hafnium zirconium oxide HfZr3O8 (Immm), (001) facet, d_slab = 10.4 Å by HSE06 hybrid DFT → electron affinity χ 3.78 eV
GaInAsBi(11-20) surface (R3m), d_slab = 4.5 Å by DFT (PBE) → ionization potential 4.70 eV
BaHCl(100) surface (P4/nmm), d_slab = 11.1 Å by PET-OMAD-S (machine-learned potential) → γ_surf 0.47 J/m^2
SeS (P2), neutral missing Se atom (VSe) (next to 2 S), in the selenium-rich limit, using a cell of 24 atoms by DFT-LDA (remark: doubtful: it includes the strain energy of another functional's geometry) → formation energy E_f 1.14 eV
hafnium zirconium sulfide Hf2ZrS6 (C2/m) by vdW-DF-cx → directional harmonic mean hole mass ⟨1/mh*⟩⁻¹ 0.624 m0
Al4PAsSb2 (R3m) by DFT (PBE) → elastic constant C13 30.42 GPa, elastic constant C33 121.4 GPa, elastic constant C44 29.74 GPa, Poisson's ratio (Voigt–Reuss–Hill average) 0.258, Vickers hardness (empirical model) 5.138 GPa, isotropic aggregate VP 5.348 km/s
W2MoGe2Si4 (C2/m) by DFT (PBEsol) → formation energy from the elements -0.35 eV atom⁻¹
yuanjiangite (AuSn), (11-20) facet, d_slab = 4.3 Å by PET-OMat-S (machine-learned potential) → γ_surf 0.53 J/m^2
Ti-Fe-Co compound Ti2FeCo (P4/mmm) by DFT (PBEsol) (remark: doubtful: it includes the strain energy of another functional's geometry) → TiFe–TiCo mixing energy (Pm-3m endmembers as reference) 3.898 meV atom⁻¹
lithium gallium aluminum oxide Li3Ga2AlO6 (C2/m), (100) facet, d_slab = 4.3 Å by MACE-MPA-0 (machine-learned potential) → γ_surf 1.46 J/m^2
4H diamond (C) (P63/mmc) by r2SCAN meta-GGA → a-axis lattice constant 2.512 Å, unit-cell edge length c 8.287 Å, volumetric mass density 3.523 g/cm^3, average nearest-neighbor distance ⟨dNN⟩ 1.540 Å, shortest distance between non-H atoms 1.540 Å [experiment: C (hexagonal diamond (lonsdaleite, 2H), P63/mmc): density = 3.52 g/cm³ (theoretical density from lattice constants)]
Bi2ScSbSe2Te4, neutral Te vacancy (next to 3 Bi, 2 Sb and 1 Sc) in a sheet, 20-atom cell, from the pure elements by MACE-MPA-0 (machine-learned potential) → formation energy E_f 1.77 eV
titanium molybdenum nickel silicide Ti2MoNiSi4 (Pm) by DFT (PBEsol) → electronic density of states near the Fermi level (within about 0.4 eV) 0.458 states/eV per atom
tetragonal perovskite BaTiO3 by rigid-ion Morse (force field) (remark: doubtful) → mean atomic volume 12.8 Å^3/atom [experiment: volume = 12.86 Å³/atom (diffraction)]
Na-La-Ga compound NaLaGa8 (C2/m) by DFT (PBE) → a-axis lattice constant 11.60 Å, length of lattice vector b 4.429 Å, unit-cell edge length c 8.840 Å, volumetric mass density 5.653 g/cm^3, average nearest-neighbor distance ⟨dNN⟩ 2.713 Å, β (conventional cell) 111.4 °
Pb2SSe (P3m1), neutral antisite S on the Se sublattice (SSe), 36-atom simulation cell by DFT (PBE) → computed largest eigenvalue gap in the neighborhood of the Fermi level 1.223 eV, computed energy separation between the highest filled and lowest empty states 1.223 eV [experiment: undoped PbS0.5Se0.5 (alloy, Fm-3m): band gap = 0.33 eV (300 K)]